HSE06 run on CdBe3Se3Te (R3m, no. 160) (remark: without LO-TO splitting) finished: highest zone-center phonon = 540 cm⁻¹
HSE06 run on hexagonal Mn3Ge (P6_3/mmc, no. 194), +2.4% (0001) biaxial strain (remark: without LO-TO splitting) finished: highest zone-center phonon = 238 cm⁻¹
PBEsol run on Ag2In (Cmcm), +1.5% biaxial strain in the (001) plane (remark: doubtful: the k-mesh, or the interpolation on it, may be too coarse; without LO-TO splitting) finished: highest zone-center phonon = 167 cm⁻¹
BLYP run on zinc-blende BP (F-43m), +2% uniaxial strain along [110], other dimensions held (remark: without LO-TO splitting) finished: highest zone-center phonon = 772 cm⁻¹; vs lab value: unstrained BP (zinc blende, F-43m): highest zone-centre phonon = 794 cm⁻¹ (300 K, Raman scattering)
PET-OMAD-S (machine-learned potential) run on HfAuGa (F-43m, no. 216) (remark: without LO-TO splitting) finished: highest zone-center phonon = 175 cm⁻¹
CHGNet 0.3.0 (machine-learned potential) run on Pt2Te (P6_3/mmc, no. 194), [1-100] axis strained uniaxially by +1.5% (remark: without LO-TO splitting) finished: highest zone-center phonon = 163 cm⁻¹
r²SCAN run on Ba2Y2AgAuSe2Te4 (Amm2, no. 38) (remark: without LO-TO splitting) finished: highest zone-center phonon = 168 cm⁻¹
LDA run on ZrVSi (P4/nmm, no. 129) (remark: without LO-TO splitting) finished: highest zone-center phonon = 390 cm⁻¹
r²SCAN run on Hg3ZnS4 (I-42m) (remark: without LO-TO splitting) finished: highest zone-center phonon = 296 cm⁻¹
PBEsol run on Cd4Zn3S6Se (R3m, no. 160), at 4 gigapascals (remark: without LO-TO splitting) finished: highest zone-center phonon = 356 cm⁻¹
r²SCAN run on RuGa2 (Fddd, no. 70) (remark: without LO-TO splitting) finished: highest zone-center phonon = 292 cm⁻¹
PBEsol run on Sc3CoAl3Ge2 (P-62m) (remark: without LO-TO splitting) finished: highest zone-center phonon = 387 cm⁻¹